First-principles data

Q: What does DFT-PBE give for a 2D sheet of PbI₂?
A: The electron affinity is 3.9 eV.

Task: estimate the DFT-PBEsol result for wurtzite InAs (space group P6₃mc).
Answer: stiffness matrix element C44 21.42 GPa, Hill-averaged Poisson ratio 0.301, empirical Vickers hardness estimate 3.919 GPa, longitudinal wave velocity of the polycrystalline aggregate 4.032 km s⁻¹, isotropic aggregate V_S 2.150 km s⁻¹ and Debye temperature derived from elastic moduli 235.3 K
In the lab, InAs (F-43m) shows a Poisson's ratio of 0.282 (isotropic average of measured elastic constants), a longitudinal speed of sound of 4.28 km/s and a transverse speed of sound of 2.35 km/s. In the lab, InAs (sphalerite, F-43m) shows a Debye temperature of 262 K (0 K). In the lab, InAs (zinc blende, F-43m) shows a microindentation hardness of 330 kgf/mm² (20 g load, PMT-3 microhardness tester).

Q: What does WC give for LaYCo₄P₄ (space group C2/m) (nonmagnetic calculation)?
A: The density of states within about 0.2 eV of the Fermi energy is 1.216 states/eV per atom.

Task: estimate the PBE+D3(BJ) result for Hg₂Sb₂Te₅ (space group P-3m1) (+1% (0001) biaxial strain).
Answer: unit-cell parameter a 4.363 Å, lattice parameter c 16.26 Å, calculated density 7.948 g/cc, mean distance to the closest neighbouring atom 3.031 Å, shortest Hg nearest-neighbour distance 3.028 Å and maximum distance from Hg to its first-shell neighbors 3.054 Å

Q: What does DFT-PBE give for ordered LiTa₀.₅Nb₀.₅O₃ (space group R-3) (sheared by +3% between the [11-20] and [1-100] axes)?
A: The strain energy E_s is 3.267 meV/atom and the shear stress is 3.208 GPa.

Task: estimate the DFT-HSE06 result for CdS (space group P6₃mc) (keeping the HgS lattice).
Answer: theoretical direct gap E_g,dir 2.042 eV
Measurements on unstrained CdS (wurtzite, P63mc) find a band gap of 2.42 eV (at Γ).

Task: estimate the RPBE result for Ta2ZnSn (space group Pmmm) (remark: doubtful).
Answer: average Fermi velocity 4.620 10⁵ m/s

Q: What does HSE06@PBE give for MoSeTe (space group P6₃mc) (+1% (0001) biaxial strain)?
A: The theoretical E_g is 1.0 eV.

Q: What does DFT (LDA) give for Ta2W (space group Fmmm) (+1.5% uniaxial strain along [100])?
A: The theoretical E_g is 0.0 eV.

Task: estimate the DFT (LDA) result for hexagonal close-packed Zr (-3.6% (0001) biaxial strain, out-of-plane dimension fixed).
Answer: density of states within about 0.2 eV of the Fermi energy 1.046 states/eV per atom, average Fermi velocity 3.730 10⁵ m/s, strain energy E_s 38.46 meV/atom and mean in-plane stress (negative in compression) -8.530 GPa

Q: What does PET-OMAD-S (machine-learned potential) give for WReO6 (space group P4/mmm)?
A: The stiffness matrix element C44 is 66.98 GPa.

Task: estimate the DFT-HSE06 result for GeSSe (space group Cc) (-2% uniaxial strain parallel to [001]).
Answer: theoretical E_g 2.9 eV

Task: estimate the MACE-MPA-0 (machine-learned potential) result for wurtzite AlSb (-1.2% (0001) biaxial strain).
Answer: volume 29 A^3/atom
In the lab, unstrained AlSb (F-43m) shows a volume of 28.86 Å³/atom (diffraction).

Task: estimate the DFT (LDA) result for YScInN₃ (space group P3m1) (under uniaxial strain of -3% in the [0001] direction, other dimensions fixed).
Answer: theoretical E_g 1.1 eV

Q: What does DFT-PBEsol give for AgCrHfS₄ (space group P2/m) (-0.8% uniaxial strain parallel to [100])?
A: The magnetic moment is 0.4 Bohr magnetons per atom.

Q: What does DFT-PBEsol give for CdMg3O4 (space group Pm)?
A: The average distance from the Mg site to its 4 nearest neighbors is 1.991 Å.

Q: What does PBE0@PBE give for ordered Mg₀.₅Zn₀.₅O (space group R3m) (-1.2% (0001) biaxial strain)?
A: The theoretical E_g is 4.2 eV.
Experiment gives Mg0.5Zn0.5O (alloy, P63mc) a band gap of 4.5 eV (film).

Q: What does PBE+U give for Li₂Fe₄OF₈ (space group Cc)?
A: The formation energy per atom is -2.6 eV per atom.

Task: estimate the DFT-PBE result for BaCoSb (space group Pnma).
Answer: volume 31 A^3/atom

Task: estimate the LAK result for Fe₂PtPdNi₂ (space group P2/m).
Answer: magnetic moment 1.4 Bohr magnetons per atom

Task: estimate the HSE06@PBE result for ordered Ba₁.₅Sr₀.₅OI₂ (space group Cm) (-1.2% uniaxial strain parallel to [010]).
Answer: theoretical E_g 4.4 eV

Task: estimate the DFT-r2SCAN result for SnZrSe₄ (space group I-4) (+3% (001) biaxial strain, out-of-plane dimension fixed).
Answer: hole effective mass m_h* harmonically averaged over directions 1.061 m_0, strain energy E_s 3.328 meV/atom and mean in-plane stress (negative in compression) 0.541 GPa

Q: What does DFT (LDA) give for TiO₂ (space group P4₂/nmc) (keeping the HfO₂ lattice)?
A: The theoretical E_g is 1.7 eV.
Measurements on unstrained TiO2 (phase not stated) find a band gap of 3.2 eV.

Q: What does SevenNet-l3i5 (machine-learned potential) give for GeBi₂Se₂Te₂ (space group Imm2)?
A: The formation energy per atom is -0.2 eV per atom.

Task: estimate the r2SCAN+rVV10 result for MgGe₂ZrO₅ (space group P3m1) (+0.75% (0001) biaxial strain) (remark: without LO-TO splitting).
Answer: ω_max(Γ) 720 1/cm

Task: estimate the DFT (LDA) result for Hf₃Mo₃C₂N₄ (space group P3m1) (+1.5% (11-20) biaxial strain, out-of-plane dimension fixed).
Answer: theoretical E_g 0.0 eV

Task: estimate the DFT-PBEsol result for W₃Nb₃PtAg (space group Pmmm) (keeping the W₃Mo₃PtAg lattice).
Answer: theoretical E_g 0.0 eV

Task: estimate the PBE+D3(BJ) result for MoVS₄ (space group P-3m1) (-1% uniaxial strain parallel to [1-100]).
Answer: volume 17 A^3/atom

Q: What does SevenNet-l3i5 (machine-learned potential) give for FeCoNi2B4 (space group Pm)?
A: The volume is 8 A^3/atom.

Task: estimate the SevenNet-0 (machine-learned potential) result for HfZrN2 (space group P4/mmm) (+2% uniaxial strain along [100], other dimensions held) (remark: without LO-TO splitting).
Answer: ω_max(Γ) 370 1/cm

Q: What does DFT-PBEsol give for NiP (space group P63/mmc)?
A: The theoretical E_g is 0.0 eV.

Q: What does DFT-r2SCAN give for Ag2PbHfO4 (space group P-3m1)?
A: The formation energy per atom is -1.4 eV per atom.